First-principles data

AlY₃Se₆ [Cmc2₁, no. 36] by DD-r2SCANH with spin-orbit coupling => calculated energy gap 3.00 eV
Al₃Ni₄Mn [R3̄m, no. 166] by r²SCAN => calculated energy gap 0.00 eV
InAsTe₃ [P2₁/m, no. 11] by HSE => calculated energy gap 0.23 eV
NbNaS₆ [Cc, no. 9] by HSE => calculated energy gap 2.47 eV
ordered GeSe₀.₅S₀.₅ [P2₁/m, no. 11] by HSE => calculated energy gap 1.52 eV; vs experimental value: GeSe0.5S0.5 (alloy, Pnma): band gap = 1.28 eV (optical absorption)
BaBi2O6 [P-31m] by r²SCAN => calculated energy gap 1.92 eV; vs experimental value: optical gap = 1.93 eV (diffuse reflectance)
TlHoTe2 [R-3m] by HSE (remark: 4f levels left out) => calculated energy gap 1.11 eV
CsSbS₂ [P2₁/c, no. 14] by HSE06+D3 => calculated energy gap 2.66 eV